Calculated properties

At the MACE-MPA-0 (machine-learned potential) level, AgGaSeS (I2₁2₁2₁) shows a V/N of 23.9 Å^3/atom.

At the PET-OMat-S (machine-learned potential) level, TiSi₇C₈ (P3m1) shows a V/N of 10.8 Å^3/atom.

At the MACE-MPA-0 (machine-learned potential) level, Ga3B3N5As (Cm) shows a V/N of 11.6 Å^3/atom.

According to PBEsol, rubidium lead trifluoride (RbPbF₃) (Pm-3m) (under 2 GPa pressure) has a V/N of 21.0 Å^3/atom.

At the PBEsol level, Cr₃Ta₃C₄ (P-3m1) (under 5 GPa pressure) shows a V/N of 11.1 Å^3/atom.

According to PBE, platinum (Pt) has a V/N of 15.6 Å^3/atom. As measured, it has a volume of 15.09 Å³/atom (diffraction).

According to PET-OMAD-S (machine-learned potential), Hg6SSe5 (Cm) has a V/N of 28.2 Å^3/atom.

According to LDA, Fe₄CoPt₂Ni (R3m) has a V/N of 12.0 Å^3/atom.

According to MACE-MPA-0+D3(BJ) (machine-learned potential), hafnium titanate (HfTiO₄) (Pmc2₁) (remark: doubtful) has a V/N of 18.9 Å^3/atom.

At the r2SCAN level, Ga₃AsSb₂ (I-4m2) (uniaxial strain ε = -2.4% along [001]) shows a V/N of 26.5 Å^3/atom.

According to LDA, boron nitride (BN) (P-6m2) has a V/N of 8.7 Å^3/atom. In experiments on BN (F-43m), the volume is 5.91 Å³/atom (diffraction).

At the PBEsol level, CdHgTe₂ (R3m) shows a V/N of 34.2 Å^3/atom.

At the SevenNet-0 (machine-learned potential) level, PtNi (R-3m) shows a V/N of 13.5 Å^3/atom.

According to r2SCAN, CsCl-type MgRh (Pm-3m) has a V/N of 14.7 Å^3/atom. Experiment gives it a volume of 14.88 Å³/atom (diffraction).

At the non-SCC DFTB (tight binding) level, low cristobalite (silicon dioxide) (+1.2% isotropic strain within the (001) plane) shows a V/N of 13.9 Å^3/atom. As measured, unstrained SiO2 (P41212) has a volume of 14.27 Å³/atom (296 K, diffraction).

According to PBEsol, NaMgP (P6₃mc) has a V/N of 24.6 Å^3/atom.